Calculated properties

* cubic perovskite lead titanium oxide: LDA+U volume 11.9 Å³/atom; vs experiment: PbTiO3 (P4mm): volume 12.66 Å³/atom (90 K, diffraction)
* epsilon-iron monosilicide (space group P2$_1$3, #198): PBEsol lattice constant a 4.406 Å, density 6.518 g/cm³, mean distance to the nearest neighbour 2.260 Å; vs experiment: a = 4.495 Å (cubic B20, X-ray diffraction), density 6.1 g/cm³